Computed values

Calculations on monoclinic Ga2In2Se3Te (Cm, No. 8) ((100) plane strained biaxially by +1%) with rVV10 (remark: without LO-TO splitting) yield a highest phonon wavenumber at q = 0 (without LO–TO splitting) of 256 cm^-1. With r2SCAN, we obtain for YPtSb (F-43m) a V/N of 23.8 A^3/atom. In experiments on it, the volume is 23.05 Å³/atom (diffraction).